compound & space group & system & experimental value & theory & result \\
\hline
hafnium indium carbide MAX phase & - & - & - & anisotropic Eliashberg theory in PBEsol & superconducting temperature by anisotropic Eliashberg theory 0.0 K \\
vulcanite copper monotelluride & Pmmn, no. 59 & NSP calculation & CuTe (Pmmn): volume 22.45 Å³/atom (diffraction) & r2SCAN+rVV10 & volume 22.7 Å³/atom \\
Cs2KCoH6 & Fm-3m & - & - & r²SCAN & energy of formation -0.27 eV/atom \\
CsTaB$_{2}$O$_{6}$ & Pmn2$_{1}$, no. 31 & gap: G0W0 & - & the Bethe-Salpeter equation (on r2SCAN's bands, from G0W0's gap) & theoretical photon energy of the first bright exciton (counted from G0W0's gap) 5.53 eV \\